Simulation summary

lead cadmium sulfide (Pb2CdS3) [Cmcm]
functional: PET-MAD-S 1.6 (machine-learned potential)
cell volume per atom: 24.7 Å³/atom

KCsH2S2 [Pm], -1% (100) biaxial strain
functional: PBEsol
E_strain: 0.417 meV atom⁻¹
⟨σ∥⟩ (tension positive): -0.231 GPa

intermetallic PtRuCuAl [P42/mmc]
functional: AM05+SOC
total magnetic moment per atom: 0.06 μB per atom

TlSnGaF6 [P3]
functional: r2SCAN
me*: 0.75 m₀

intermetallic HgPt3Al8 [Pm-3m]
functional: r2SCAN
mass density: 7.762 g/cc
average distance from each atom to its closest neighbor: 2.567 Å
unit-cell parameter a: 5.984 Å
average Hg-site bond length (8 nearest neighbors): 2.711 Å

Cs2CaMnBr6 [P-3m1]
functional: r²SCANh
calculated electronic band gap: 4.30 eV

lithium magnesium zinc arsenide (Li2MgZnAs2) [P-4m2], 2/2 superlattice
functional: PBEsol
calculated electronic band gap: 1.04 eV

HfTe2S [P21/m]
functional: r²SCAN+D3(BJ)-ATM
DOS near EF (about ±0.2 eV): 0.217 states/eV per atom

Lu2S2BrI [Pmm2]
functional: rVV10
cell volume per atom: 30.2 Å³/atom

PbCs2ClBr5 [I4mm]
functional: TASK
remark: doubtful
directionally averaged hole effective mass (harmonic mean): 1.602 m₀

SbTe2Se3 [Pm]
functional: PBEsol
remark: doubtful: the cell and its end members may not have kept one structure
ΔE_mix vs. P2/m SbTe5 and P2/m SbSe5: -32.05 meV atom⁻¹

GaAgCl3Br [P1], -2% axial strain in the [100] direction
functional: HISS
cell volume per atom: 32.8 Å³/atom

CuF3 [C2/m]
functional: r²SCAN+rVV10
calculated electronic band gap: 1.55 eV

full-Heusler BiAuSr2, with the lattice vectors of Sr2AuSb
functional: HSE06
calculated minimum direct energy gap: 0.683 eV

intermetallic Nb3Ru4Cu [I4/mmm]
functional: HSE06
bulk elastic modulus: 255 GPa

titanium vanadium carbide (TiV2C2) [Immm]
functional: vdW-DF3-opt2
remark: without LO-TO splitting
ω_max(Γ): 696 cm^-1

Mg2In [Immm]
functional: r2SCAN
Poisson's ratio (Hill): 0.320
longitudinal sound velocity vl (polycrystalline): 4.179 km s⁻¹
vt (polycrystal): 2.151 km s⁻¹
Debye temperature from elastic constants: 253.7 K

barium tin oxide (Ba2Sn3O8) [C2/m], +0.75% (001) biaxial strain
functional: HISS
remark: without LO-TO splitting
ω_max(Γ): 661 cm^-1

TaCo2Al [Fm-3m], -2.25% biaxial strain in the (001) plane
functional: EAM (force field)
cell volume per atom: 13.9 Å³/atom

calcium zirconium lead oxide (CaZrPbO5) [P-1], +2.4% axial strain in the [100] direction
functional: r2SCAN
static k value: 41.0

Ga2CuAsS2 [I-4m2]
functional: HSE06
cell volume per atom: 20.3 Å³/atom

barium strontium iodide (BaSrI4) [R-3m]
functional: PBEsol
static k value: 9.2

intermetallic ZrNb [Pm-3m]
functional: PBEsol+DMFT
long-time d-shell moment in the paramagnet (maximum over sites): 0.297 μB
largest instantaneous d-electron local moment: 1.812 μB
quasiparticle mass enhancement: 1.124

Hg2GeSiAs4 [I-42m]
functional: PBEsol
cell volume per atom: 24.7 Å³/atom

w-BAs, P = 12 GPa
functional: GFN1-xTB (tight binding)
cell volume per atom: 12.2 Å³/atom
expt.: BAs (F-43m) at ambient pressure: volume 13.63 Å³/atom (diffraction)

Al3GaP3Sb [Pmm2], with the lattice vectors of GaAl3P3As
functional: r2SCAN
remark: doubtful
mean electronic dielectric constant ε∞: 8.617
long-wavelength refractive index n∞ averaged over polarisation directions: 2.936

intermetallic TiTa2Ru [Immm]
functional: PET-MAD-S 1.6 (machine-learned potential)
bulk elastic modulus: 187 GPa

intermetallic NbZnPt2 [P4/mmm]
functional: BLYP
DOS near EF (about ±0.4 eV): 0.958 states/eV per atom

CsSnTe2S [P1]
functional: r2SCAN
bulk elastic modulus: 13 GPa

Sc2NiAs [Amm2]
functional: HSE06
cell volume per atom: 17.7 Å³/atom

MgLi2Cl2Br2 [Cmmm]
functional: PBEsol
E_form: -1.78 eV per atom

titanium tantalum carbide (TiTa2C3) [Immm]
functional: r2SCAN
mass density: 11.42 g/cc
average distance from each atom to its closest neighbor: 2.198 Å
unit-cell parameter a: 3.128 Å
unit-cell parameter b: 4.421 Å
c lattice constant: 9.377 Å
average Ti-site bond length (6 nearest neighbors): 2.202 Å